First-principles data

Measurements on KH2N (P21/m) find a volume of 13.86 Å³/atom (diffraction). With HISS+SOC, we obtain for KH₂N [Cm, #8] a V/N of 13.8 A^3/atom.
Measurements on unstrained Bi2S3 (Pnma) find a volume of 24.91 Å³/atom (diffraction). With HSE06+D3(BJ), we obtain for bismuthinite (Bi2S3) [Pnma] (-1.6% uniaxial strain along [001]) a V/N of 23.4 A^3/atom.
With DFT (r2SCAN), we obtain for La2AlCd [P4/mmm] a minimum optical phonon frequency ω_min at the Γ point (imaginary modes negative) of 77.31 cm-1.
Calculations on ordered Zn₀.₅Mg₀.₅ [R3̄m, #166] with vdW-DF-cx (remark: doubtful) yield an average Fermi velocity of 8.718 10⁵ m/s.
With SevenNet-0 (machine-learned potential), we obtain for ordered LaIn₀.₅Ga₀.₅ [Fm3̄m, #225] (remark: without LO-TO splitting) a maximum zone-center phonon frequency (no LO-TO splitting) of 70 cm-1.
Calculations on Pb₄Hg₃S₆Se [R3m, #160] (at 1 gigapascals) with hybrid DFT (HSE06) yield a V/N of 30.9 A^3/atom.
With DFT (r2SCAN), we obtain for AgSc₃As₂Se₂ [P4̄m2, #115] a theoretical density of 4.098 g/cm^3, a mean distance to the closest neighbouring atom of 2.609 angstrom, a lattice parameter a of 4.317 angstrom, a unit cell dimension c of 11.97 angstrom and a mean Sc-site bond distance (CN = 4) of 2.617 angstrom.
Calculations on Y₆N₃S₂O [C2/m, #12] with DFT (PBEsol) (remark: without LO-TO splitting) yield a maximum zone-center phonon frequency (no LO-TO splitting) of 442 cm-1.